DFT results

orthorhombic CuGeO3 by r²SCAN+D3(BJ)-ATM (remark: not the ground state) → maximum site-projected spin moment 0.714 Bohr magnetons
wolframite-type NiMoO4 [P2/c, #13] by r²SCAN → maximum site-projected spin moment 1.608 Bohr magnetons [observed: NiMoO4 (C2/m): ordered moment 1.62 μB (for Ni, 1.5 K, neutron powder diffraction)]
CsFeI4 [P21/c, #14] by PBEsol+U (remark: not the ground state) → maximum site-projected spin moment 3.857 Bohr magnetons
beta-Ni2P2O7 (110) surface, 14.9 Å slab by r²SCAN+rVV10 (remark: not the ground state) → maximum site-projected spin moment 1.737 Bohr magnetons
V2OF4 [P-1, #2] by PBEsol+U → maximum site-projected spin moment 1.983 Bohr magnetons
monoclinic EuI2 by HSE → maximum site-projected spin moment 6.982 Bohr magnetons
alpha-Fe2O3 [R-3c] by GGA-PBEsol (remark: doubtful: the run may have ended in a false, metastable or unconverged electronic or spin state) → maximum site-projected spin moment 0.893 Bohr magnetons [observed: ordered moment 4.9 μB (α, for Fe)]
TiCrCl6, 2D sheet by HSEsol → maximum site-projected spin moment 2.958 Bohr magnetons
tetragonal spinel ZnV2O4 by r²SCAN → maximum site-projected spin moment 1.554 Bohr magnetons [observed: ordered moment 0.65 μB (for V, 1.8 K, neutron powder diffraction)]
TbAgTe2 (100) surface [P-421m, #113], 13.9 Å slab by HSE (remark: not the ground state) → maximum site-projected spin moment 5.922 Bohr magnetons
RbMnVCl6 (11-20) surface [P312, #149], 9.5 Å slab by GGA-PBEsol → maximum site-projected spin moment 4.430 Bohr magnetons
TiVCoAl [F-43m, #216] by HSE (remark: doubtful) → maximum site-projected spin moment 2.690 Bohr magnetons
MnSn2 [I4/mcm, #140] by HSE03 → maximum site-projected spin moment 3.722 Bohr magnetons [observed: ordered moment 2.36 μB (CuAl2 (C16) type, for Mn, 77 K, neutron diffraction)]
MnNiSe2O8 [P-3m1, #164] by PBEsol+SOC (remark: not the ground state) → maximum site-projected spin moment 4.525 Bohr magnetons, magnitude of the largest atomic orbital magnetic moment 0.183 Bohr magnetons
Sc7NiCl12 [R-3, #148] by r²SCANh → maximum site-projected spin moment 0.648 Bohr magnetons
CsMnF4 [P4/n, #85] by GGA-PBEsol → maximum site-projected spin moment 3.329 Bohr magnetons [observed: ordered moment 4 μB (for Mn, 2.2 K, neutron powder diffraction)]
ZnIn2VO6 [P1, #1] by AK13 → maximum site-projected spin moment 1.074 Bohr magnetons
C3N [Cmmm, #65], neutral N-site vacancy (VN), 32-site supercell by HLE16 (remark: doubtful: differences from other cells or methods may come from unequal k-meshes, smearings or other settings) → maximum site-projected spin moment 2.124 Bohr magnetons
K2MnCl4Br2 (101) surface [I4/mmm, #139], 17.0 Å slab by HISS → maximum site-projected spin moment 3.469 Bohr magnetons
RbTiSe2 [C2/c] by r²SCAN → maximum site-projected spin moment 0.860 Bohr magnetons
LaCo2 [Fd-3m], Fe substituting for Co, 1 in 16 by r²SCAN → maximum site-projected spin moment 2.490 Bohr magnetons
PaCl4 (001) surface [I41/amd, #141], 11.2 Å slab by HISS → maximum site-projected spin moment 0.916 Bohr magnetons
Hf2VSnS8 [P2/m, #10], 2D sheet, 1 ML by HSE06+D3(BJ) → maximum site-projected spin moment 1.077 Bohr magnetons
Tl3OAt [P63/mmc, #194], neutral H interstitial (H_i), 30-site supercell by DD-r²SCANH (remark: doubtful: differences from other cells or methods may come from unequal k-meshes, smearings or other settings) → maximum site-projected spin moment 0.281 Bohr magnetons
Mn2O3 [Ia-3, #206] by optB86b-vdW+U → maximum site-projected spin moment 4.038 Bohr magnetons [observed: Mn2O3 (Pbca): ordered moment 3.5 μB (for Mn, 2 K, neutron powder diffraction)]
ordered VSnS1.5Se2.5 [Cm, #8] by HSE12s → maximum site-projected spin moment 1.663 Bohr magnetons
Ba2NiB2O6 [C2/m, #12] by GGA-PBEsol → maximum site-projected spin moment 1.606 Bohr magnetons
EuAgSeF [P4/nmm, #129] by HISS → maximum site-projected spin moment 6.854 Bohr magnetons
Ir4CoAl5 (110) surface [P4/mmm, #123], 8.4 Å slab by BEEF-vdW (remark: doubtful) → maximum site-projected spin moment 0.378 Bohr magnetons
AgFeI4 [I-4, #82] by SCAN+rVV10 (remark: not the ground state) → maximum site-projected spin moment 3.675 Bohr magnetons
MnPtSe2S2 [P2/m] by PBE0-1/3 (remark: not the ground state) → maximum site-projected spin moment 3.749 Bohr magnetons
Ca5MnP4 [Cm], (010) surface, 8.1 Å film by GGA-PBEsol (remark: not the ground state) → maximum site-projected spin moment 3.535 Bohr magnetons